Simulation summary

Within r2SCAN, Cs2GeSe3 (C2/m, No. 12) is found to have a formation energy of -1.07 eV/atom.

Within r2SCAN+rVV10, Cu16Cd8Sn7SiTe32 (I-42m, No. 121) is found to have a ρ of 6.03 g cm⁻³, a formation energy with respect to competing phases of 14 meV per atom and an energy of cohesion of 3.12 eV/atom.

Within r2SCAN, PdGe2Si21O48 (C2, No. 5) is found to have a K_0 of 36 GPa.

Within r2SCAN+rVV10, intermetallic CaPdGa2 (Cmcm, No. 63) is found to have a computed bandgap of 0.00 eV.

Within DD-RSH-CAM with spin-orbit coupling, Rb2Ga2B2P4O16(OH)2 (P1, No. 1) is found to have a computed bandgap of 9.79 eV.

defect chalcopyrite CdAl2S4 (I-4) (start: r²SCAN) was studied in GW (G₀W₀@r2SCAN), where its computed bandgap equals 4.60 eV. Experiment gives CdAl2S4 (I-4) a band gap of 3.82 eV (single crystal, 295 K, transmittance and reflectance).

Within HSE06, Ba15CdZr4Ti12O48 (Cm) is found to have a formation energy of -3.21 eV/atom.

Within a learned potential, harmonic, on a structure that the potential relaxed and DFT didn't, Li16Mn7ZrTe8O48 (R3, No. 146) is found to have a lowest Γ-point optical phonon frequency from a machine-learned potential (negative if imaginary) of 122 cm-1, a highest Γ-point phonon frequency without LO-TO splitting (machine-learning potential) of 911 cm-1, a lowest phonon frequency at cell-doubling wavevectors from a machine-learning potential (negative if imaginary) of 87 cm-1, a MLIP minimum phonon frequency ω_min (negative if imaginary, otherwise 0) of 0 cm-1, a highest phonon wavenumber calculated with a machine-learning force field of 911 cm-1 and a MLIP-predicted mean phonon wavenumber of 421 cm-1.